First-principles data

Ca$_2$AlCrF$_{10}$ in P-1, P = 6 GPa
functional: HSE06
calculated band gap: 5.70 eV

SrCuAs in P63/mmc
functional: r2SCAN+rVV10
remark: doubtful: it includes the strain energy of another functional's geometry
formation energy per atom: -0.95 eV/atom

Pb$_3$O$_4$ in Pbam
functional: HISS
calculated band gap: 2.43 eV
lab value: Pb3O4 (P42/mbc): band gap 2.1 eV (diffuse reflectance spectroscopy)

NiIrGe2 in P21/c, -2.25% biaxial strain in the (001) plane
functional: BEEF-vdW
DOS within ~0.4 eV of E$_F$: 0.327 states/eV per atom

cubic antiperovskite Ca$_3$GeO in Pm-3m
functional: PBEsol+D3(BJ)
volume per atom: 19.6 Å3/atom
lab value: volume 21.14 Å³/atom (diffraction)

AgHgS in Ima2
functional: SCAN+rVV10
optical absorption threshold at 10 per micron: 1.927 eV
reflectance (589 nm): 37.11 %
refractive index at 589 nm: 3.929
absorption index k at 589 nm: 0.835
refractive index at 193 nm: 1.523
absorption index k at 193 nm: 1.750

MgHg$_2$Hf$_3$Ti$_3$Ag$_3$ in Cmm2, +0.5% uniaxial deformation along [010]
functional: optPBE-vdW
DOS within ~0.4 eV of E$_F$: 0.667 states/eV per atom

Mg2Y3Ga in P-3m1
functional: HSE06
formation energy per atom: -0.33 eV/atom